Calculated properties

According to MACE-MPA-0 (machine-learned potential), lithium tantalum niobium oxide (Li₂TaNbO₆) in R3 has an alloy formation enthalpy from the R3̄ parent compounds LiNbO₃ and LiTaO₃ of -1.487 meV atom⁻¹.
At the PET-MAD-S 1.6 (machine-learned potential) level, a (110) slab of TiRuNiGa intermetallic in P4mm (8.7 Å slab) shows a surface formation energy of 1.81 J m-2.
According to PBE+D3(BJ), a two-dimensional structure of TaAsBr in R3m (2 monolayers) has an avg. NN distance rNN of 2.607 Å, a distance between the outermost atomic planes of 9.774 Å and an average interlayer spacing of 6.324 Å.
According to DFT (PBEsol), the (100) surface of ZrO2 in P42/nmc (5.4 Å film) has an avg. NN distance rNN of 2.065 Å, a geometric slab thickness excluding atomic radii of 3.807 Å and a minimum atomic pair distance r_min of 2.041 Å.
At the revPBE level, Fe₅Co₂Pt₂Ni intermetallic in P2/m shows a mean atomic volume of 12.9 Å³/atom.
According to DFT (PBE), a slab cut parallel to the (110) plane of indium antimonide (InSb) (~12 Å thick) has an electron affinity χ of 4.02 eV.
Measurements on MoS2 (2H monolayer, P63/mmc) find an ionisation energy of 6.02 eV (monolayer, UPS). According to PBE+D3(BJ), a two-dimensional structure of rhombohedral MoS₂ (4 monolayers) (remark: doubtful) has an IP of 5.06 eV.
At the WC level, cerium boride (CeB₆) in Pm3̄m shows a calculated energy band gap of 0.00 eV.